Calculated properties

When ErTi<sub>2</sub>Ga<sub>4</sub> [I4/mmm] is calculated with PBEsol, the density of states within about 0.2 eV of the Fermi level is 1.616 states/eV per atom, the spin polarisation near the Fermi level is -50.20 % and the largest spin moment on one atom is 2.548 μB. We ran RPA@PBEsol on Fe<sub>4</sub>Ti<sub>3</sub>Si [Im-3m] (remark: doubtful: it includes the strain energy of another functional's geometry) and found that its energy of formation is -0.5 eV/atom. We ran r²SCAN on RhCo3Ag3Au [P-4m2] (on the lattice of RhCo3Ag3Cu) (remark: doubtful: it relaxed to a cell whose proportions differ from the given one's by over 8%) and found that its theoretical band gap is 0.0 eV. We ran HSE06 on Ta<sub>6</sub>WMo<sub>5</sub> [Immm] and found that its density of states within about 0.4 eV of the Fermi level is 0.648 states/eV per atom. When Pd<sub>3</sub>InSn<sub>2</sub> [P6<sub>3</sub>/mmc] is calculated with revTPSS, the density of states within about 0.4 eV of the Fermi level is 0.513 states/eV per atom. We ran r²SCAN on Ti<sub>2</sub>Co<sub>4</sub>CuRh [P4/mmm] (at a pressure of 10 GPa) (remark: doubtful) and found that its density of states within about 0.4 eV of the Fermi level is 0.495 states/eV per atom, its spin polarisation near the Fermi level is -75.09 % and its largest spin moment on one atom is 1.757 μB. When ZnCd3S4 [Pm] is calculated with HSE06+BSE, the median energy of the optical transitions is 5.443 eV. When 1T-MoS2 [P-3m1] (at 2 GPa) is calculated with GFN1-xTB (tight binding) (remark: doubtful: it relaxed to a cell whose proportions differ from the given one's by over 8%), the density of states within about 0.2 eV of the Fermi level is 0.573 states/eV per atom and the mean Fermi velocity is 3.079 10⁵ m/s. We ran PBEsol on CsRb<sub>3</sub>Pd<sub>2</sub>H<sub>8</sub> [P-4] (at a pressure of 4 GPa) and found that its volume is 17 Å³/atom. We ran MACE-MPA-0 (machine-learned potential) on Co<sub>2</sub>NiGa [P4/mmm] and found that its lowest optical phonon at the zone centre (negative if imaginary) is 116.7 cm⁻¹. When MgRhF<sub>6</sub> [R-3] is calculated with r²SCAN, the net moment is 0.1 μB/atom. We ran PBEsol on Zn<sub>2</sub>Cd<sub>2</sub>S<sub>2</sub>SeTe [Ama2] and found that its median energy of the optical transitions is 4.859 eV and its energy relative to the C2 order is 17.21 meV/atom. We ran PBEsol on ScBiO2 [R-3m] and found that its density of states within about 0.2 eV of the Fermi level is 0.128 states/eV per atom. When B20 MnSi [P213] is calculated with MACE-MPA-0 (machine-learned potential), the bulk modulus is 168 GPa. In the lab, MnSi (P213) shows a bulk modulus of 167 GPa (X-ray diffraction in a diamond anvil cell). When SrYAgSe3 [Cmcm] (+1.5% biaxial strain in the (100) plane, other dimensions held) is calculated with r²SCAN, the hole mass (harmonic mean over directions) is 0.487 m_e, the energy relative to the unstrained cell is 3.567 meV/atom and the mean in-plane stress, positive in tension is 1.500 GPa. When Co6PdNi5 [Immm] is calculated with PBEsol, the density of states within about 0.4 eV of the Fermi level is 1.177 states/eV per atom, the spin polarisation near the Fermi level is -70.92 % and the largest spin moment on one atom is 1.706 μB. When MoWO6 [P4mm] (-3% biaxial strain in the (001) plane) is calculated with PBEsol (remark: without LO-TO splitting), the top optical phonon is 1095 cm-1. When Sn<sub>3</sub>Si<sub>3</sub>C<sub>4</sub>Ge<sub>2</sub> [P3m1] (at a pressure of 1 GPa) is calculated with PBEsol, the volume is 16 Å³/atom. We ran LDA on MgNi<sub>2</sub>O<sub>4</sub> [I4<sub>1</sub>/a] (ferromagnetic order) and found that its theoretical band gap is 0.0 eV. When VCo3B2 [P6/mmm] is calculated with r²SCAN+rVV10, the volume is 9 Å³/atom. When Ti<sub>2</sub>NbAl [P4/mmm] is calculated with PBEsol, the elastic constant C13 is 95.05 GPa, the elastic constant C33 is 188.3 GPa, the elastic constant C44 is 68.25 GPa, the Poisson's ratio (Hill average) is 0.314, the longitudinal speed of sound in a polycrystal is 6.088 km/s and the transverse speed of sound in a polycrystal is 3.171 km/s. When MnCo<sub>2</sub>Ir<sub>2</sub>ZnGa<sub>2</sub> [P4mm] is calculated with rVV10, the net moment is 0.5 μB/atom. We ran r²SCAN on PdPt5 [C2/m] (-0.75% uniaxial strain along [010]) and found that its theoretical band gap is 0.0 eV. We ran mBEEF on Sc<sub>2</sub>AsSb [R-3m] (ε<sub>biax</sub> = -0.75% in the (10-10) plane) and found that its volume is 23 Å³/atom. When Sr2Ba2Mg2P2BiSb [Cm] is calculated with PET-MAD-S 1.6 (machine-learned potential), the energy of formation is -1.1 eV/atom. We ran r²SCAN+rVV10 on Pb<sub>2</sub>Bi<sub>2</sub>Se<sub>5</sub> [P-3m1] (lattice parameters set to Pb<sub>2</sub>Bi<sub>2</sub>S<sub>5</sub> values) and found that its mean distance to the nearest neighbour is 2.869 Å and its mean distance from the Se site to its first shell of neighbours is 2.926 Å. When Mn3B [Pnma] is calculated with MACE-MPA-0 (machine-learned potential) (remark: without LO-TO splitting), the top optical phonon is 560 cm-1. We ran r²SCAN on alpha-yttrium pyrosilicate [P-1] and found that its longest distance from Y to its first shell of neighbours is 2.765 Å. When GdSn<sub>3</sub> [P4/mmm] (under uniaxial strain of -1.5% in the [110] direction) is calculated with PBEsol, the lattice constant a is 4.613 Å, the lattice constant c is 4.693 Å, the density is 8.538 g/cm³, the mean distance to the nearest neighbour is 3.238 Å, the shortest distance from Gd to its first shell of neighbours is 3.238 Å and the longest distance from Gd to its first shell of neighbours is 3.290 Å. We ran PBEsol on InLuGe<sub>2</sub>O<sub>7</sub> [C2/m] and found that its hole mass (harmonic mean over directions) is 2.656 m_e and its median energy of the optical transitions is 9.197 eV. When V<sub>3</sub>Zn<sub>2</sub> [I4/mmm] (under uniaxial strain of +1.5% in the [110] direction) is calculated with PBEsol, the volume is 13 Å³/atom. We ran r²SCAN on PbMn2STe2 [Imm2] (remark: not the ground state) and found that its mean electron mass is 1.35 m_e.